Simulation summary

compound, space group, system, method, remark, result, measured
BaFeO₃, #221, -, BEEF-vdW, -, volume 12.6 Å³ per atom, "BaFeO3 (R3m): volume = 13.08 Å³/atom (293 K, diffraction)"
ZrAuCl₆, #2, "-3% biaxial strain in the (010) plane, other dimensions held", r2SCAN+D3(BJ), -, lowest optical phonon at the zone centre (negative if imaginary) 60.88 cm⁻¹, -
Ta3Pd, Pm-3n, -, DFT (PBEsol), -, Poisson's ratio (Hill average) 0.319; longitudinal speed of sound in a polycrystal 4.678 km/s; transverse speed of sound in a polycrystal 2.412 km/s; elastic Debye temperature 313.1 K, -
NiSnO3, R3c, -, DFT (PBEsol), not the ground state, formation energy -1.26 eV per atom, -
ZnGa₂ZrN₄, #82, -, hybrid DFT (HSE06), without LO-TO splitting, highest zone-center phonon 716 cm⁻¹, -
Ba3Fe2PbO9, P-3m1, -, hybrid DFT (HSE06), not the ground state, magnetic moment 0.53 μB per atom, -
In₃GaAsBi₃, #160, -, DFT (PBEsol), -, formation energy 0.03 eV per atom, -
Cs₂Mg₂SbBi, #99, -, optPBE-vdW, -, formation energy -0.60 eV per atom, -
SrNiCuZn, R3m, -, PET-OMat-S (machine-learned potential), -, volume 20.4 Å³ per atom, -
CaV₂O₅, #59, -, PBEsol+DMFT, -, largest lasting moment of a d shell in the paramagnet 0.988 μB; largest instantaneous moment of a d shell 1.576 μB, -
Sc₂TeSeH₂, #187, -, DFT (PBEsol), -, bulk modulus 92 GPa, -
Mg₂CdTi₃Ru₃Ir₃, #44, -, hybrid DFT (HSE06), -, volume 14.7 Å³ per atom, -